Calculations on rhombohedral Al3GaO6 (R-3) (12% unlike-species pairs, R-3 ordering) with PW91 yield a computed band-gap energy of 4.92 eV. In the lab, Al3GaO6 (alloy, R-3c) shows a band gap of 7.88 eV (film, XPS energy-loss onset). With PBE+D3, we obtain for monoclinic Ga6InAlP2As6 (Cm) (shear strain of +2.25% between the [100] and [010] directions) a computed band-gap energy of 0.63 eV. With DFT-LDA, we obtain for orthorhombic GaB7N4As4 (Pmm2) (lattice fixed to that of GaB7N4P4) a computed band-gap energy of 0.00 eV. Calculations on CaZrO2I2 (P4mm) (at 1 GPa) with DFT-LDA yield a computed band-gap energy of 0.89 eV. With GW (G0W0 from PBE), we obtain for trigonal MoWS2Se2 (P3m1) (2 GPa) a computed band-gap energy of 1.07 eV. As measured, MoWS2Se2 (alloy, P63/mmc) has an optical gap of 1.74 eV (nanostructure, UV-Vis absorbance). With GW (G0W0 from PBE), we obtain for monoclinic Al3GaAs4 (Pm) a computed band-gap energy of 1.78 eV. In experiments on Ga0.25Al0.75As (alloy, F-43m), the band gap is 2.0 eV (300 K, indirect, Schottky barrier photoresponse). With rev-vdW-DF2, we obtain for orthorhombic TiSiS2 (Pmm2) a computed band-gap energy of 0.00 eV. With DFT (PBE), we obtain for orthorhombic MoTaGeSi3 (Amm2) a computed band-gap energy of 0.00 eV. Calculations on CuAu-ordered GaInP2 ((001) plane strained biaxially by -1%) with HSE06@PBE yield a computed band-gap energy of 1.53 eV. Measurements on GaInP2 (phase not stated) find a band gap of 1.83 eV (p-type). Calculations on rhombohedral Pb3AsPO8 (R3m) (2 GPa) with DFT-LDA yield a computed band-gap energy of 3.11 eV. Calculations on tetragonal AlFeLa2O6 (P4/mmm) with AM05 yield a computed band-gap energy of 0.00 eV. With GW (G0W0 from PBE), we obtain for rutile (TiO2) ((001) plane strained biaxially by -3%) a computed band-gap energy of 3.21 eV. Experiment gives unstrained TiO2 (rutile, P42/mnm) a band gap of 3.0 eV (bulk). With DFT (PBEsol), we obtain for tetragonal MnMg7As4 (P-42m) (1 GPa) a computed band-gap energy of 0.00 eV. With DFT (PBE), we obtain for ZnHfO3 (R3c) a computed band-gap energy of 3.46 eV. With DFT (PBEsol), we obtain for rhombohedral Cd5S3SeTe (R3m) a computed band-gap energy of 0.00 eV. Calculations on Li2MnF6 (P-31c) (spins alternating (0001) planes) with PBE+U yield a computed band-gap energy of 3.50 eV.